Calculated properties

Sn₂Sc₂Se₅ [P3̄m1]
functional: r2SCAN+rVV10
remark: without LO-TO splitting
top zone-centre optical mode: 268 1/cm

InScO₂ [R3̄m]
functional: DFT (PBEsol)
remark: without LO-TO splitting
top zone-centre optical mode: 598 1/cm

KHCl₂ [I4/mcm]
functional: r2SCAN+D3(BJ)
remark: without LO-TO splitting
top zone-centre optical mode: 892 1/cm

Zn2SnSe4 [I-4]
functional: DFT (r2SCAN)
remark: without LO-TO splitting
top zone-centre optical mode: 242 1/cm

GaSbSe₄ [P4̄2c], fixed GaPSe₄ cell
functional: rVV10
remark: without LO-TO splitting
top zone-centre optical mode: 282 1/cm

Ga₃AlBP₅ [Imm2]
functional: DFT (r2SCAN)
remark: without LO-TO splitting
top zone-centre optical mode: 635 1/cm

MoWO5 [Amm2]
functional: MACE-MPA-0 (machine-learned potential)
remark: without LO-TO splitting
top zone-centre optical mode: 714 1/cm

LaBiAl₂O₆ [Imm2], +1.5% strain applied along the [100] axis
functional: DFT (PBEsol)
remark: without LO-TO splitting
top zone-centre optical mode: 722 1/cm

ZrSnS₂Se₂ [Pm], external pressure of 6 GPa
functional: r2SCAN+D3(BJ)
remark: without LO-TO splitting
top zone-centre optical mode: 343 1/cm

ZrCo3B [Pm-3m]
functional: DFT (LDA)
remark: without LO-TO splitting
top zone-centre optical mode: 718 1/cm

V₃Si₂ [P4/mbm]
functional: hybrid DFT (HSE06)
remark: without LO-TO splitting
top zone-centre optical mode: 548 1/cm

Rb₃MoO₃F₃ [R3]
functional: DFT (r2SCAN)
remark: without LO-TO splitting
top zone-centre optical mode: 904 1/cm

VNi [P21/m], +1.6% uniaxial strain along [010], other dimensions held
functional: hybrid DFT (HSE06)
remark: without LO-TO splitting
top zone-centre optical mode: 291 1/cm

PbO [Pnma], at 3 GPa
functional: r2SCAN+rVV10
remark: without LO-TO splitting
top zone-centre optical mode: 536 1/cm

Zr₃Cu [P4/mmm]
functional: PET-OMat-S (machine-learned potential)
remark: without LO-TO splitting
top zone-centre optical mode: 197 1/cm

Sc3Ni2Hg [P4/mmm], on the lattice of Sc3Ni2Zn
functional: hybrid DFT (HSE06)
remark: without LO-TO splitting
top zone-centre optical mode: 314 1/cm

HfS₂ [R3̄m]
functional: DFT (LDA)
remark: without LO-TO splitting
top zone-centre optical mode: 333 1/cm
experiment: HfS2 (P-3m1): highest zone-centre phonon = 336 cm⁻¹ (single crystal, Raman scattering)

BeS [P4₂/mnm], biaxially strained by +3% in the (001) plane
functional: DFT (PBEsol)
remark: without LO-TO splitting
top zone-centre optical mode: 605 1/cm

BaMnGe [P4/nmm], at 1 GPa
functional: DFT (r2SCAN)
remark: doubtful: it relaxed to a cell whose proportions differ from the given one's by over 8%; without LO-TO splitting
top zone-centre optical mode: 214 1/cm

ordered Hf₀.₂Ti₀.₈Se₂ [P3̄m1]
functional: r2SCAN+rVV10
remark: without LO-TO splitting
top zone-centre optical mode: 308 1/cm

CsH₂N [Cm], (100) biaxial strain, ε∥ = +2%, ε⊥ = 0
functional: vdW-DF2
remark: without LO-TO splitting
top zone-centre optical mode: 3287 1/cm

Na₂PdF₃Br [Amm2]
functional: SevenNet-0 (machine-learned potential)
remark: without LO-TO splitting
top zone-centre optical mode: 470 1/cm

ZnAl₂SnAs₄ [I4̄2m]
functional: PET-OMAD-S (machine-learned potential)
remark: without LO-TO splitting
top zone-centre optical mode: 351 1/cm

Ba₂SiAl [R3m]
functional: hybrid DFT (HSE06)
remark: without LO-TO splitting
top zone-centre optical mode: 410 1/cm

Sc2InN3 [Pmmm]
functional: DFT (r2SCAN)
remark: without LO-TO splitting
top zone-centre optical mode: 631 1/cm

ZnAu₃ [Pm3̄m]
functional: DFT (r2SCAN)
remark: without LO-TO splitting
top zone-centre optical mode: 144 1/cm

ordered Mg₀.₂₅Cd₀.₇₅S₀.₇₅Se₀.₂₅ [P3m1], external pressure of 2 GPa
functional: hybrid DFT (HSE06)
remark: without LO-TO splitting
top zone-centre optical mode: 334 1/cm

beta-NaFeO2-type MgSiN₂, biaxially strained by -0.8% in the (001) plane
functional: DFT (PBEsol)
remark: without LO-TO splitting
top zone-centre optical mode: 951 1/cm
experiment: unstrained MgSiN2 (wurtzite-derived orthorhombic, Pna21): highest zone-centre phonon = 1026 cm⁻¹ (powder, Raman)

NaCuHgSnS4 [I-4]
functional: MACE-MPA-0 (machine-learned potential)
remark: without LO-TO splitting
top zone-centre optical mode: 298 1/cm

Ni₂TaAl₃ [Cmmm], fixed Ti₂TaAl₃ cell
functional: hybrid DFT (HSE06)
remark: without LO-TO splitting
top zone-centre optical mode: 306 1/cm

TaZrMn4 [F-43m]
functional: DFT (PBEsol)
remark: without LO-TO splitting
top zone-centre optical mode: 344 1/cm

Ga₅N₃As₂ [R3m], external pressure of 2.5 GPa
functional: DFT (r2SCAN)
remark: without LO-TO splitting
top zone-centre optical mode: 656 1/cm